Within PET-MAD-S 1.6 (machine-learned potential), Sr2LaTe3(11-20) (P-3m1, #164) (9.2 Å film) is found to have a surface energy of 0.67 J/m2.

Within HSE03, the (11-20) surface plane of Gadox (Gd2O2S) (3.8 Å film) is found to have an electron affinity of 1.96 eV.

Within r²SCAN, Nb4Ru5Ni(100) (C2/m, #12) (13.4 Å film) is found to have a work function of 3.66 eV.

Within HSE12s, Ca4La2As3O2 (I4/mmm, #139) is found to have a density of states within about 0.4 eV of the Fermi level of 0.207 states/eV per atom.

The point defect Sn_V in tetragonal ZnV2O4 (1 in 8) was studied in HSE06 (remark: doubtful: the run may have ended in a false, metastable or unconverged electronic or spin state), where its substitution energy equals 4.24 eV.

The point defect Au_Pt (site 1 of 3) in Na3Pt10Si5 (R32, #155) (1 in 20) was studied in r2SCAN+SOC, where its density of states within about 0.4 eV of the Fermi level equals 0.290 states/eV per atom.

scheelite-type DyVO4(001) (8.3 Å film) was studied in PBEsol, where its calculated band gap equals 0.00 eV. As measured, DyVO4 (I41/amd) has an optical gap of 3.72 eV (roughly, at an unstated temperature, by diffuse reflectance, on a polycrystal).

ordered In0.5Al0.5S (Pnma, #62) was studied in rVV10, where its bulk modulus equals 24 GPa.

Sc3Rh2Pt (P4/mmm) was studied in r2SCAN+SOC (remark: doubtful), where its density of states within about 0.2 eV of the Fermi level equals 0.423 states/eV per atom.

Within PBEsol, Sr2Sn3O8(110) (C2/m, #12) (16.7 Å film) is found to have a surface energy of 1.01 J/m2.

Hf2Zr3C2N3(001) (I4/mmm, #139) (11.4 Å film) was studied in r²SCAN, where its mean distance to the nearest neighbour equals 2.215 Å, its distance between the film's outermost nuclei equals 9.198 Å and its shortest distance between two atoms equals 2.135 Å.

The neutral point defect V_Se in Ta4CuTe4Se4 (F-43m, #216) (52-atom cell, from the pure elements) was studied in HSE06 (remark: doubtful: it includes the strain energy of another functional's geometry), where its formation energy equals 3.62 eV.